Computed values

Calculations on AuCuGa2O4 in P-6m2 (at 4 GPa) with LDA+U yield a volume of 10.9 Å³/atom. With PBEsol+D3, we obtain for BaSrAgBi in #216 (at 2 GPa) a lowest optical phonon at the zone centre (negative if imaginary) of 67.96 cm⁻¹. Calculations on Hg₇S₆Se in #160 with Stillinger-Weber (force field) yield a shear modulus (Hill average) of 23.30 GPa, a Young's modulus (Hill average) of 62.53 GPa, an elastic constant C11 of 100.0 GPa, an elastic constant C12 of 50.68 GPa, an elastic constant C13 of 46.90 GPa and an elastic constant C33 of 103.3 GPa. Calculations on K₅AgO₂Po in #123 with PET-MAD-S 1.6 (machine-learned potential) yield a shear modulus (Hill average) of 10.52 GPa, a Young's modulus (Hill average) of 27.46 GPa, an elastic constant C11 of 43.89 GPa, an elastic constant C12 of 9.89 GPa, an elastic constant C13 of 14.07 GPa and an elastic constant C33 of 48.27 GPa. Calculations on In₂B₂PSbAs₂ in #6 with HSE03+SOC (remark: doubtful: it relaxed to a cell whose proportions differ from the given one's by over 8%) yield a volume of 20.9 Å³/atom. Calculations on Ir₆Zn₃Al₂Ga in #71 (+3.6% shear strain between [001] and [010]) with SevenNet-l3i5 (machine-learned potential) yield an energy relative to the unstrained cell of 4.629 meV/atom and a shear stress of 2.981 GPa. Calculations on ordered Sr₀.₅Ca₀.₅PbO₃ in #26 with r²SCAN+rVV10 (remark: doubtful) yield a hole mass (harmonic mean over directions) of 1.010 m_e. With DFT-PBEsol, we obtain for LiAlSi in F-43m (remark: without LO-TO splitting) a top optical phonon of 372 cm-1. Calculations on Li₂BaSiS₄ in #121 with DFT (r2SCAN) yield a hole mass (harmonic mean over directions) of 0.955 m_e. With ωB97X, we obtain for Li₂TeIBr₅ in #8 (+1% uniaxial strain along [100]) a calculated band gap of 6.66 eV. Calculations on Sb₂AlP₂As in #164 with hybrid DFT (HSE06) yield an elastic constant C33 of 136.2 GPa, an elastic constant C44 of 63.17 GPa, a Poisson's ratio (Hill average) of 0.295, a longitudinal speed of sound in a polycrystal of 5.138 km/s, a transverse speed of sound in a polycrystal of 2.769 km/s and an elastic Debye temperature of 336.1 K. Calculations on Pt₄Pd₆LiNi in #139 with DFT-PBEsol yield a net moment of 0.15 μB/atom. Calculations on Ba₃LaO₄ in #12 (-1.5% biaxial strain in the (001) plane) with DFT (LDA) yield a calculated band gap of 0.00 eV. With DFT (LDA), we obtain for YNi2Ge2 in I4/mmm a density of states within about 0.2 eV of the Fermi level of 0.671 states/eV per atom. With DFT-PBEsol, we obtain for RbSbCl3F in P1 a volume of 30.5 Å³/atom. With hybrid DFT (HSE06), we obtain for CeScSi in I4/mmm (-3% biaxial strain in the (001) plane, other dimensions held) a net moment of 0.64 μB/atom. With DFT (r2SCAN), we obtain for Rb₂Cd₂SSe₂ in #12 (remark: doubtful) a hole mass (harmonic mean over directions) of 0.764 m_e. Calculations on rhombohedral Ca3SiO5 in R3m (-0.5% uniaxial strain along [0001]) with DFT (r2SCAN) yield a lowest optical phonon at the zone centre (negative if imaginary) of 66.37 cm⁻¹, a mean electronic relative permittivity of 3.040, a long-wavelength refractive index (mean over directions) of 1.744 and a birefringence (extraordinary less ordinary index) of 0.001. In experiments on unstrained Ca3SiO5 (hatrurite, R3m), the refractive index is 1.723 (at 589 nm, in the basal plane) and the size of the birefringence is 0.006 (at 589 nm, approximate value, natural mineral). Calculations on NiNbP2 in P63/mmc with HISS yield a volume of 13.6 Å³/atom. Experiment gives NiNbP2 (Pnma) a volume of 13.78 Å³/atom (diffraction). With DFT (r2SCAN), we obtain for HfZrTiMnAl₃ in #156 (remark: doubtful) an energy of formation of -0.37 eV/atom. Calculations on Sr2NiSi3 in Pmm2 with hybrid DFT (HSE06) yield a volume of 22.1 Å³/atom. Calculations on TaNbFe in #74 with MACE-MPA-0 (machine-learned potential) yield an energy of formation of 0.01 eV/atom. Calculations on La₂Co₂PbSi in #99 (on the lattice of La2Co2GeSi) with N12 yield a net moment of 0.09 μB/atom. Calculations on CaYPt₄Zn₂ in #187 with PET-OMat-S (machine-learned potential) yield an energy of formation of -0.83 eV/atom.